Computed values

- ScLuAl2S6 (space group P21/c): SCAN computed energy gap 1.24 eV
- Fe3Se4 (space group C2/m), -1.6% (010) biaxial strain: PBEsol magnetization M 0.36 Bohr magnetons per atom [expt.: unstrained Fe3Se4 (C2/m): saturation moment per atom 0.1286 μB (powder, experimental value quoted from Lambert-Andron 1969)]
- B4NAs3 (space group Pmm2): PET-MAD-S 1.6+D3(BJ) (machine-learned potential) heat of formation -0.03 eV per atom
- T′-Pr2CuO4, -0.5% (001) biaxial strain: MACE-MPA-0 (machine-learned potential) average volume per atom 14.2 Å³ per atom [expt.: unstrained Pr2CuO4 (I4/mmm): volume 13.69 Å³/atom (diffraction)]